DFT results

[GGA-PBEsol] alpha-Si3N4: V/N = 10.5 Å3/atom [experimental value: volume 10.49 Å³/atom (diffraction)]
[SevenNet-0 (machine-learned potential)] Zr6CN5 (space group C2/m, monoclinic), -1% uniaxial strain along [010]: V/N = 12.4 Å3/atom